{"formula": "Fe3Sn2Ge3", "sg": "P-1, no. 2", "xc": "DFT (r2SCAN)", "net magnetic moment μ [μB/atom]": 0.87}
{"formula": "ordered Ba1.5Ca0.5PCl", "sg": "Cm, no. 8", "xc": "r2SCAN+rVV10", "calculated band gap [eV]": 1.42}
{"formula": "silver hexafluorophosphate", "sg": "Fm-3m, no. 225", "xc": "DFT (r2SCAN)", "compression modulus [GPa]": 31}
{"formula": "NaAsS2(120) surface", "sg": "P2_1/c, no. 14", "xc": "r2SCAN+rVV10", "surface formation energy [J m-2]": 0.30}
{"formula": "tristrontium aluminate", "sg": "I4/mmm, no. 139", "experiment": "Sr3Al2O6 (Pa-3): band gap 6.3 eV", "xc": "hybrid DFT (HSE06)", "calculated band gap [eV]": 3.65}
{"formula": "Zr2Nb2C3(201) surface", "sg": "C2/m, no. 12", "xc": "DFT (r2SCAN)", "surface formation energy [J m-2]": 2.36}
{"formula": "monocalcium aluminate", "sg": "C2, no. 5", "xc": "hybrid DFT (HSE06)", "calculated E_g^dir [eV]": 6.13}
{"formula": "W2Al", "sg": "P4_2/mnm, no. 136", "xc": "DFT (r2SCAN)", "shear elastic modulus [GPa]": 132, "Young modulus [GPa]": 336}
{"formula": "alpha-quartz silica", "sg": "P3_121, no. 152", "experiment": "SiO2 (P42/mnm): optical gap 8.75 eV (single crystal, 290 K, optical absorption threshold)", "xc": "hybrid DFT (HSE06)", "calculated E_g^dir [eV]": 8.08}
{"formula": "Sc5Te3", "sg": "P6_3/mcm, no. 193", "xc": "DFT (r2SCAN)", "density ρ [g/cc]": 5.54, "energy relative to competing phases [meV atom⁻¹]": 110, "cohesive energy of the solid [eV atom⁻¹]": 4.29, "density of states at the Fermi level [per eV per atom]": 0.55}
{"formula": "Mn2Ga3", "sg": "P4/m, no. 83", "xc": "DFT (r2SCAN)", "net magnetic moment μ [μB/atom]": 0.00}
{"formula": "HfRuP", "sg": "P-62m", "experiment": "band gap 0 eV (a metal, no gap)", "xc": "DFT (r2SCAN)", "calculated band gap [eV]": 0.00}
{"formula": "Al4V2O9", "sg": "P-3c1, no. 165", "xc": "r2SCAN+U", "heat of formation [eV atom⁻¹]": -3.07}
{"formula": "Magnéli phase V5O9", "sg": "P-1", "experiment": "band gap 0.2 eV", "xc": "hybrid DFT (HSE06)", "calculated band gap [eV]": 1.46}
{"formula": "CuHgTe2(103) surface", "sg": "I-42d, no. 122", "xc": "r2SCAN+rVV10", "surface formation energy [J m-2]": 0.41}
{"formula": "Cs2ZrBi2", "sg": "Ibam", "case": "(100) surface", "xc": "DFT (r2SCAN)", "surface formation energy [J m-2]": 0.18}
{"formula": "Y2CSe", "sg": "R-3m, no. 166", "xc": "hybrid DFT (HSE06)", "calculated E_g^dir [eV]": 0.85}
{"formula": "PbTh2N2", "sg": "I4/mmm, no. 139", "xc": "DFT (r2SCAN)", "remark": "the magnetic order is undecided", "net magnetic moment μ [μB/atom]": 0.00}
{"formula": "Sr3Ga2O6", "sg": "I4/mmm, no. 139", "xc": "hybrid DFT (HSE06)", "calculated E_g^dir [eV]": 3.62}
{"formula": "vanadium monoxide", "sg": "Pmmn, no. 59", "xc": "r2SCAN+U", "calculated E_g^dir [eV]": 2.70}
{"formula": "CeCoSi3", "sg": "I4mm, no. 107", "xc": "DFT (r2SCAN)", "largest atomic magnetic moment [Bohr magnetons]": 0.65, "magnetic polarization J [T]": 0.00, "modulus of the electron spin polarization P(E_F) [%]": 0.00, "magnetic energy difference ΔE = E_other − E_FM (lowest-energy other order) [meV per magnetic atom]": -9}
{"formula": "β-La2WO6", "xc": "DFT (r2SCAN)", "net magnetic moment μ [μB/atom]": 0.00}
{"formula": "Ti3ON3", "sg": "I-43m, no. 217", "xc": "PBEsol+DMFT at 600 K", "percentage of magnetic-ion-derived states at the poorer edge of the DMFT gap E_g, reported as 0 if E_g is zero or set by a wide band [%]": 0.00}
{"formula": "K2LiAlH6(11-20) surface", "sg": "R-3m, no. 166", "xc": "DFT (r2SCAN)", "surface formation energy [J m-2]": 0.42}
{"formula": "copper metavanadate", "sg": "P-1, no. 2", "xc": "r2SCAN+U", "mean atomic volume [Å³ per atom]": 12.3}
{"formula": "GeSb4Po7", "sg": "P-3m1, no. 164", "xc": "r2SCAN+rVV10", "mean atomic volume [Å³ per atom]": 33.5}
{"formula": "BaGa2SiS6", "sg": "P1", "case": "no spin", "xc": "hybrid DFT (HSE06)", "mean atomic volume [Å³ per atom]": 23.5}
{"formula": "Li3Ni5O10", "sg": "P1", "xc": "r2SCAN+U", "shear elastic modulus [GPa]": 62, "Young modulus [GPa]": 157}
{"formula": "In2VSe4", "sg": "P-3m1, no. 164", "xc": "the RPA on the spins' coupling (on r2SCAN+U's orbitals)", "remark": "too small to rank the orders", "FM stabilisation energy in the random-phase approximation (RPA) [meV per magnetic atom]": 0.0}
{"formula": "dicobalt boride", "sg": "I4/mcm, no. 140", "case": "double counting: fixed, kelvin: 600", "experiment": "Co2B (I4/mcm): band gap 0 eV (a metal, no gap)", "xc": "r2SCAN+DMFT at 600 K with a fixed double counting, paramagnetic", "DMFT gap in the paramagnetic phase [eV]": 0.0}
{"formula": "τ-manganese aluminum", "sg": "P4/mmm, no. 123", "xc": "PBEsol+DMFT at 600 K with a fixed double counting", "percentage of magnetic-ion-derived states at the poorer edge of the DMFT gap E_g, reported as 0 if E_g is zero or set by a wide band [%]": 0.00}
{"formula": "holmium oxytelluride(103) surface", "sg": "I4/mmm, no. 139", "xc": "DFT (r2SCAN)", "surface formation energy [J m-2]": 0.84}